DFT results

RbTaO<sub>3</sub> (rubidium tantalate) in #160; LDA; volume: 12.7 Å³ per atom; vs measured: RbTaO3 (C2/m): volume = 16.53 Å³/atom (diffraction)
hafnium zirconium carbide (HfZrC<sub>2</sub>) in #166, +2% equibiaxial strain in (0001); PBE; volume: 13.0 Å³ per atom
BiSb<sub>3</sub>Te<sub>6</sub> in #160; PBE+D3(BJ); volume: 31.9 Å³ per atom
LiAg<sub>3</sub>H<sub>4</sub>F<sub>8</sub> in #166, pressurized to 1.5 GPa; LDA; volume: 11.3 Å³ per atom
Pb<sub>2</sub>ZrTiO<sub>6</sub> (lead zirconate titanate 50/50) in #127; SevenNet-0+D3(BJ) (machine-learned potential); volume: 13.3 Å³ per atom
intermetallic Mn<sub>2</sub>FeNi in #123, +1% equibiaxial strain in (100); MEAM (force field); volume: 12.0 Å³ per atom
KF (potassium fluoride) in #225, +2.4% equibiaxial strain in (001); MACE-MPA-0 (machine-learned potential); volume: 20.7 Å³ per atom; vs measured: unstrained KF (Fm-3m): volume = 19.11 Å³/atom (diffraction)
Ga4SeS3 in P3m1; PBE+D3(BJ); volume: 22.2 Å³ per atom
CdCl2 in P42/mnm; PBEsol; volume: 24.7 Å³ per atom; vs measured: CdCl2 (R-3m): volume = 24.94 Å³/atom (diffraction)
gold tin antimonide (AuSn<sub>8</sub>Sb) in #21, -1.5% equibiaxial strain in (001); PET-OMAD-S (machine-learned potential); volume: 26.3 Å³ per atom
intermetallic ReRu<sub>9</sub> in #187, +1% equibiaxial strain in (0001); GFN1-xTB (tight binding); volume: 14.5 Å³ per atom
magnesium zinc oxide (MgZnO<sub>2</sub>) in #156, uniaxial [0001] strain of -1%; SevenNet-l3i5 (machine-learned potential); volume: 12.3 Å³ per atom
GeSi<sub>9</sub> in #8; Tersoff (force field); volume: 20.3 Å³ per atom
Mo<sub>2</sub>Ti<sub>2</sub>Si<sub>3</sub>Ge in #6; PBEsol; volume: 14.8 Å³ per atom
Si<sub>2</sub>GeO<sub>6</sub> in #21, uniaxial [100] strain of +1.6%; rigid-ion Morse (force field); volume: 15.0 Å³ per atom
SnTe2 in Fd-3m; PBEsol; volume: 30.4 Å³ per atom